First-principles data

formula, space group, system, experimental value, functional, remark, result
InCdBr3, Pnma, -, -, r2SCAN+rVV10, -, V/N 29.4 Å3/atom
Mg10ZnO11HF, R3m, -, -, "r2SCAN+rVV10, averaged at 300 K", -, average effective mass of holes 3.11 m0
(10-1)-oriented Ga7AgGd8O24 surface, P-1, -, -, r²SCAN, -, surface energy 1.21 J/m2
Zr15Mg31Pb2O64, Pm, -, -, HSE06, -, bandgap calculated with spin–orbit coupling (SOC) 2.80 eV
Co3TeO6, R3, -, "ordered moment 2.87 μB (for Co, 1.5 K, neutron powder diffraction)", r2SCAN+U+rVV10, the magnetic order is undecided, maximum atomic magnetic moment μ_max 2.59 μ_B; magnetisation μ0M 0.00 T; energy advantage of parallel spin alignment over the best alternative arrangement -11.5 meV per magnetic atom
Al2DyLaO6, Pmn21, -, -, SCAN, 4f moments left out, net spin moment 0.00 μB per atom
Y16AuGa15O48, P-1, -, -, r2SCANh, -, calculated band gap 2.30 eV
Ta3C2As2, P-3m1, -, -, r²SCAN, -, V/N 14.5 Å3/atom
La5RhTe4, R-3m, -, -, r2SCAN+rVV10, -, elongation of the equilibrium crystal shape 1.03; degree of flatness of the equilibrium particle shape 1; fraction of the Wulff shape covered by the predominant {hkl} family 95 %; ⟨γ⟩_Wulff 0.63 J/m2; E_form (5 nm NP) -1.418 eV per atom; sphericity of the Wulff shape 0.82
Cu2NiCa2, Cmcm, -, -, r²SCAN, -, D_calc 4.36 g cm⁻³; formation energy ΔEcp relative to the most competing phases 69 meV/atom; cohesive energy of the solid 3.37 eV per atom; DOS at the Fermi level 0.41 per eV per atom
CaO, P63/mmc, -, "CaO (rocksalt, Fm-3m): band gap 6.9 eV", GW (G0W0 from r2SCAN), -, calculated band gap 5.26 eV
(001)-oriented WTi4Ge5Sb5 surface, P4/nmm, -, -, r²SCAN, -, surface energy 0.74 J/m2
PdSr2O3, Immm, -, -, G0W0 from r2SCAN, -, lowest direct Eg^QP (G0W0 from r2SCAN) 2.57 eV; lowest direct bandgap relative to the fundamental bandgap (one-shot GW from r2SCAN) 0.40 eV
Ba2BiNbO6, Cmc21, -, -, r²SCAN, -, net spin moment 0.00 μB per atom
Na5Fe4As5O24Se, I-4c2, -, -, HSE06, -, calculated minimum direct band gap 3.75 eV; bandgap calculated with spin–orbit coupling (SOC) 3.75 eV
Al2WN4, R-3, -, -, r2SCAN+rVV10, -, V/N 12.9 Å3/atom
LaIrO3, Pnma, -, -, r2SCAN+rVV10, -, V/N 12.6 Å3/atom
InGdO3, P63cm, "V_O^×, O-rich regime", -, r²SCAN, -, formation energy 4.05 eV
Si16C15N, Cm, -, -, HSEsol, -, D_calc 3.28 g cm⁻³; formation energy ΔEcp relative to the most competing phases 63 meV/atom
AlGa3Se6, C2/m, -, -, r2SCAN+rVV10, -, net spin moment 0.00 μB per atom
GaBe2AgTe4, I-4, -, -, HSE06+D3, -, V/N 24.8 Å3/atom
Hf2YRbO6, P21/m, -, -, r2SCAN+rVV10, -, calculated band gap 4.77 eV
BN, P-62c, -, "BN (hexagonal (h-BN), P63/mmc): smallest direct gap 6.4 eV (film, 300 K, photocurrent spectroscopy)", HSE06, -, calculated minimum direct band gap 5.43 eV
PdRuAs6, Pn-3, -, -, r2SCAN+rVV10, -, modulus of elasticity in shear 78 GPa; modulus of elasticity in tension 193 GPa
(001)-oriented V2Cr2In3KCl12 surface, C2, -, -, r²SCAN, -, ionization energy 4.85 eV
IrNi3, Pm-3m, -, -, r²SCAN, -, maximum atomic magnetic moment μ_max 0.93 μ_B; magnetisation μ0M 0.83 T; spin polarization ratio at the Fermi energy (absolute value) 60 %; energy advantage of parallel spin alignment over the best alternative arrangement 36 meV per magnetic atom
(0001)-oriented AuSc2B3 surface, P-3m1, -, -, r²SCAN, -, surface energy 0.76 J/m2
Nb8Ca3Sr5Si4O28, P1, -, -, DD-RSH-CAM with spin-orbit coupling, -, calculated excess of the smallest direct bandgap over the fundamental bandgap at the DD-RSH-CAM level 0.05 eV
Ti7Al3B20, Pmmm, -, -, r²SCAN, -, surface energy γ of the lowest-energy face in its most stable termination 2.41 J/m2; plan-view Al share of the lowest-surface-energy plane 31 %
Mg4Ta2O9, P1, -, -, r²SCAN, -, net spin moment 0.00 μB per atom
Ti2AlNi12CsO18, C2/m, -, -, r2SCAN+U, -, maximum atomic magnetic moment μ_max 1.66 μ_B; magnetisation μ0M 0.00 T; energy advantage of parallel spin alignment over the best alternative arrangement -60 meV per magnetic atom
Zr6Sc4KC9F2, R-3m, -, -, r2SCAN+rVV10, -, formation energy -1.26 eV per atom